DFT results

Hf2ZrTiO8 (P-42m) by GGA-PBE (remark: doubtful: it includes the strain energy of another functional's geometry) → E_f -3.28 eV atom⁻¹
SmLaSb2Te2 (P4mm) by PET-OMat-S (machine-learned potential) → E_f -1.22 eV atom⁻¹
Pd2AuAg (Fm-3m) by PET-MAD-S 1.6 (machine-learned potential) → E_f -0.04 eV atom⁻¹
Ga2AlP3 (P3m1) by GGA-PBE → E_f -0.50 eV atom⁻¹
Pb2Hf2P3Cl3 (P-6m2) by WC (remark: doubtful: it includes the strain energy of another functional's geometry) → E_f -0.62 eV atom⁻¹
SrPbPI (Pmm2) by PBE+D3 → E_f -0.71 eV atom⁻¹
Pt4S3Se3Te2 (Pm) by SCAN (remark: doubtful: it includes the strain energy of another functional's geometry) → E_f -0.37 eV atom⁻¹
HfNiSi2 (Pmma) by GGA-PBEsol (remark: doubtful: it includes the strain energy of another functional's geometry) → E_f -0.55 eV atom⁻¹
cubic perovskite NaMgF3 by PBEsol+D3 → E_f -3.40 eV atom⁻¹; vs experiment: NaMgF3 (Pnma): formation enthalpy -1716 kJ/mol, or -3.557 eV/atom (298 K)
HfGa (P-6m2) by GGA-PBEsol → E_f -0.35 eV atom⁻¹
Ga3ScO6 (R32) by r2SCAN+D3(BJ) → E_f -2.52 eV atom⁻¹
TaNbC (P-3m1) by r²SCAN → E_f -0.68 eV atom⁻¹
Pb2TiSnO6 (P4/mmm) by GGA-PBE → E_f -1.79 eV atom⁻¹
Pb2BiNbO6 (P4/mmm) by r²SCAN (remark: doubtful: it includes the strain energy of another functional's geometry) → E_f -1.58 eV atom⁻¹
AgInSe2 (R-3m) by r²SCAN (remark: doubtful: it includes the strain energy of another functional's geometry) → E_f -0.45 eV atom⁻¹; vs experiment: AgInSe2 (I-42d): formation enthalpy -241.8 kJ/mol
Si5GeSb8 (Pm) by LDA (remark: doubtful: it includes the strain energy of another functional's geometry) → E_f 0.42 eV atom⁻¹
hexagonal Ti5Si3 by LDA (remark: doubtful: it includes the strain energy of another functional's geometry) → E_f -0.82 eV atom⁻¹; vs experiment: formation enthalpy -580.3 kJ/mol (298 K)
sulvanite-type Cu3TaS4 by GGA-PBEsol → E_f -0.63 eV atom⁻¹
cubic CsPbCl3 by LAK → E_f -1.88 eV atom⁻¹
CsSnClI2 (P4/mmm) by MACE-MPA-0 (machine-learned potential) → E_f -1.26 eV atom⁻¹
Sc2GaN3 (P-3m1) by GGA-PBE → E_f -1.25 eV atom⁻¹
Sc2InN3 (I4/mmm) by SevenNet-l3i5 (machine-learned potential) → E_f -1.19 eV atom⁻¹
NbPdGe (P4/nmm) by LDA (remark: doubtful: it includes the strain energy of another functional's geometry) → E_f -0.30 eV atom⁻¹
La2AlGaO6 (P4/mmm) by MACE-MPA-0 (machine-learned potential) → E_f -3.12 eV atom⁻¹
ScYN2 (I41/amd) by PET-OMAD-S (machine-learned potential) → E_f -1.93 eV atom⁻¹
GeCO4 (F-43m) by GGA-PBEsol (remark: doubtful: it includes the strain energy of another functional's geometry) → E_f -1.01 eV atom⁻¹
Er5CoSn3 (P63/mcm) by GGA-PBE → E_f -0.61 eV atom⁻¹
Sr2ZrSnO6 (I4/m) by r²SCAN (remark: doubtful: it includes the strain energy of another functional's geometry) → E_f -3.05 eV atom⁻¹
TlCu3HfSe4 (P-43m) by GGA-PBEsol → E_f -0.39 eV atom⁻¹
W2STe3 (P-3m1) by rev-vdW-DF2 → E_f -0.22 eV atom⁻¹
CaZn2PBi (Pmmm) by GGA-PBEsol → E_f -0.37 eV atom⁻¹
RbCdF3 (Pm-3m) by LDA → E_f -2.59 eV atom⁻¹